We ran PBE on orthorhombic Al5NP4(100) surface (space group Imm2) (3.7-Å-thick slab) and found that its computed smallest direct gap is 2.476 eV. When trigonal In3P2As(11-20) surface (space group P3m1) (4.2-Å-thick slab) is calculated with HSE06@PBE, the computed smallest direct gap is 2.436 eV. When molybdomenite (PbSeO3) is calculated with HSE06@PBE, the computed smallest direct gap is 3.904 eV. When it is measured, the band gap is 3.17 eV. When the (0001) surface of corundum-type In2O3 (space group R-3c) (12.3 Å film) is calculated with r²SCAN, the computed smallest direct gap is 1.838 eV. Measurements on bulk In2O3 (cubic bixbyite, Ia-3) find a band gap of 2.9 eV.